Simulation summary

Formula, Space group, System, Functional, Average volume per atom [A^3/atom], observed
CuGaI₄, "P2/m, monoclinic", at 1.5 gigapascals, PBE+D3(BJ), 29, CuGaI4 (I-4) at ambient pressure: volume = 35.91 Å³/atom (diffraction)